Computed values

crystal	symmetry	method	V/N [Å³ per atom]	experiment
Ba₁₀HgPtV₆O₂₄	No. 174	r2SCAN+U	18.8	-
CdV₄O₁₁	No. 12	r2SCAN meta-GGA	11.5	-
BaGe₂ (barium digermanide)	No. 164	r2SCAN meta-GGA	27.9	BaGe2 (I41/amd): volume = 27.93 Å³/atom (diffraction)
AlTi₄N₅	No. 166	DFT-LDA	8.9	-
CsSn3As3	Pnma	HSE06 hybrid DFT	33.2	-
Cu3InS4	I-42m	r2SCAN meta-GGA	19.1	-
InGaTe2	I4/mcm	HSEsol	29.0	-
BeGeO₃	No. 39	r2SCAN meta-GGA	11.4	-